As measured, Cs2AgBiCl6 (Fm-3m) has a band gap of 2.77 eV (cubic double perovskite, powder, optical absorption). At the evGW0@r2SCAN level, Cs2AgBiCl6 double perovskite (Fm-3m) shows a computed bandgap of 3.73 eV.
In experiments on CsF (Fm-3m), the band gap is 10.0 eV. At the GW (G₀W₀@r2SCAN) level, rock-salt CsF (Fm-3m) shows a computed bandgap of 8.42 eV.
At the DFT (r2SCAN) level, ordered MoAs<sub>0.5</sub>P<sub>0.5</sub> (Pmc2<sub>1</sub>) shows a computed bandgap of 0.00 eV.
At the SCAN level, InGa2AlSb2As2 (Cm) (-1% uniaxial strain along [001]) shows a computed bandgap of 0.33 eV.
At the hybrid DFT (HSE06) level, F<sub>6</sub>K<sub>3</sub>Zn (P-1) (ε<sub>biax</sub> = -3% in the (001) plane) (remark: doubtful: a missing or small moment may come from starting with too little spin, or none) shows a computed bandgap of 0.00 eV.
According to DFT (r2SCAN), ordered InSb<sub>0.75</sub>P<sub>0.25</sub> (Cm) (ε_[001] = -1%, uniaxial) has a computed bandgap of 0.00 eV.
According to evGW0@r2SCAN, AlBNP (Pmc2<sub>1</sub>) has a computed bandgap of 1.74 eV.
According to hybrid DFT (HSE06), TlSbF<sub>6</sub> (thallium(I) hexafluoroantimonate) (R-3m) (strained +1.5% in shear between [1-100] and [11-20]) has a computed bandgap of 5.75 eV.
According to TASK, TiSiC2 (P3m1) (at 12 GPa) has a computed bandgap of 1.36 eV.
At the hybrid DFT (HSE06) level, ordered Mg<sub>0.5</sub>Cd<sub>0.25</sub>Hg<sub>0.25</sub>Se (I-4) shows a computed bandgap of 2.04 eV.
At the hybrid DFT (HSE06) level, FSeZn (C2) (ε<sub>biax</sub> = +0.8% in the (001) plane) shows a computed bandgap of 2.78 eV.
At the vdW-DF3-opt2 level, In<sub>4</sub>Sr<sub>3</sub> (Immm) (remark: doubtful: it relaxed to a cell whose proportions differ from the given one's by over 8%) shows a computed bandgap of 0.00 eV.
According to LAK, YSc2Al3N6 (P3m1) has a computed bandgap of 0.66 eV.
According to HISS, AlZn<sub>2</sub> (Fm-3m) has a computed bandgap of 0.00 eV.
At the hybrid DFT (HSE06) level, NiRhScY (F-43m) shows a computed bandgap of 0.00 eV.
According to HSE06+D3(BJ), MoReS<sub>6</sub>Ti (Cm) (P = 4.5 GPa) has a computed bandgap of 0.00 eV.
According to hybrid DFT (HSE06), SrAuCuSi2 (I-4m2) (-1.6% uniaxial strain along [001]) has a computed bandgap of 0.00 eV.
According to WC, LaSnY<sub>2</sub> (P4/mmm) has a computed bandgap of 0.00 eV.
At the PBE0 level, Ga5As4Sb (R3m) (at 1.5 GPa) shows a computed bandgap of 1.19 eV.
According to DD-RSH-CAM, BrCa<sub>2</sub>H<sub>3</sub> (P-3m1) has a computed bandgap of 3.36 eV.
According to r2SCAN+D3(BJ)-ATM+SOC, Ag3Zn2Al (Cmmm) has a computed bandgap of 0.00 eV.
According to evGW0@r2SCAN, AlGaCu2OSe3 (P1, #1) (at the lattice parameters of Cu2InAlOSe3) has a computed bandgap of 1.31 eV.
At the DFT (r2SCAN) level, Hf<sub>3</sub>InN<sub>4</sub> (Pm-3m) shows a computed bandgap of 0.00 eV.
As measured, O8P2SrTi (phase not stated) has an optical gap of 3.6 eV (UV absorption edge, UV-Vis absorption). According to hybrid DFT (HSE06), O<sub>8</sub>P<sub>2</sub>SrTi (P-3) has a computed bandgap of 4.40 eV.